First-principles data

Task: estimate the PBEsol+D3(BJ) result for a neutral Be interstitial in Be2CdZn2Se5 (space group R3m) (40-atom cell).
Answer: calculated widest band gap in the vicinity of the Fermi level 0.680 eV and calculated electronic gap between occupied and empty levels 0.363 eV

Task: estimate the WC result for neutral V_{O} (site 7 of 8) in MgFe2P2O8 (space group P1, No. 1) (26-atom cell).
Answer: calculated widest band gap in the vicinity of the Fermi level 0.327 eV and calculated electronic gap between occupied and empty levels 0.000 eV

Q: What does HSE06 give for a neutral Te vacancy (site 4 of 4) in Cd3STe2 (space group P3m1) (48-atom cell)?
A: The calculated widest band gap in the vicinity of the Fermi level is 1.008 eV and the calculated electronic gap between occupied and empty levels is 1.008 eV.

Task: estimate the r2SCAN+rVV10 result for P_{S} (site 1 of 4) in AuAsS4 (space group P-1, No. 2) (1 in 24).
Answer: calculated widest band gap in the vicinity of the Fermi level 0.477 eV and calculated electronic gap between occupied and empty levels 0.000 eV

Q: What does r2SCAN+rVV10 give for Co3Si7 (space group Im-3m)?
A: The calculated widest band gap in the vicinity of the Fermi level is 0.278 eV and the calculated electronic gap between occupied and empty levels is 0.278 eV.

Task: estimate the HSE06 result for neutral V_{Se} (next to 2 Au) in SrAuBiSe3 (space group P21/m, No. 11) (24-atom cell).
Answer: calculated widest band gap in the vicinity of the Fermi level 1.049 eV and calculated electronic gap between occupied and empty levels 1.049 eV

Q: What does DD-RSH-CAM give for Sb_{S} in Be2SSe (space group I-42d, No. 122) (1 in 8) (remark: doubtful: differences from other cells or methods may come from unequal k-meshes, smearings or other settings)?
A: The calculated widest band gap in the vicinity of the Fermi level is 1.277 eV, the net spin magnetic moment per cell is 1 μ_B and the maximum local spin moment is 0.461 μ_B.

Task: estimate the HSE06 result for neutral Sb_{i} in LaMnSbO6 (space group P312, No. 149) (27-atom cell).
Answer: calculated widest band gap in the vicinity of the Fermi level 2.120 eV, calculated electronic gap between occupied and empty levels 0.000 eV, net spin magnetic moment per cell 14 μ_B and maximum local spin moment 3.989 μ_B

Task: estimate the LDA result for ZnInGeN3 (space group P21, No. 4).
Answer: calculated widest band gap in the vicinity of the Fermi level 1.000 eV and calculated electronic gap between occupied and empty levels 1.000 eV

Q: What does r2SCAN+D3(BJ)-ATM give for neutral V_{Li} in LiScTi2O6 (space group Pmc21, No. 26) (40-atom cell)?
A: The calculated widest band gap in the vicinity of the Fermi level is 2.654 eV and the calculated electronic gap between occupied and empty levels is 0.639 eV.

Task: estimate the HSE06 result for ZnBr2 (space group I-42d).
Answer: calculated widest band gap in the vicinity of the Fermi level 4.623 eV and calculated electronic gap between occupied and empty levels 4.623 eV

Task: estimate the AM05 result for rutile SnO2 (space group P42/mnm).
Answer: calculated widest band gap in the vicinity of the Fermi level 0.300 eV and calculated electronic gap between occupied and empty levels 0.300 eV
Measurements on it find a band gap of 3.6 eV (rutile, single crystal).

Task: estimate the HSEsol result for neutral O_{i} in MgNiO3 (space group R-3, No. 148) (40-atom cell).
Answer: calculated widest band gap in the vicinity of the Fermi level 2.646 eV and calculated electronic gap between occupied and empty levels 2.646 eV

Q: What does HSE06 give for neutral Cd_{i} in AgCd3PS6 (space group Cc, No. 9) (44-atom cell)?
A: The calculated widest band gap in the vicinity of the Fermi level is 1.711 eV and the calculated electronic gap between occupied and empty levels is 1.711 eV.

Task: estimate the HSE06 result for Ga_{Hg} in Ag2HgSiS4 (space group I-42m, No. 121) (1 in 4).
Answer: calculated widest band gap in the vicinity of the Fermi level 0.586 eV and calculated electronic gap between occupied and empty levels 0.000 eV

Q: What does PBEsol0 give for rhombohedral perovskite lanthanum aluminum oxide?
A: The calculated widest band gap in the vicinity of the Fermi level is 5.985 eV and the calculated electronic gap between occupied and empty levels is 5.985 eV.
Experimentally, it has a band gap of 5.6 eV (single crystal, optical measurement).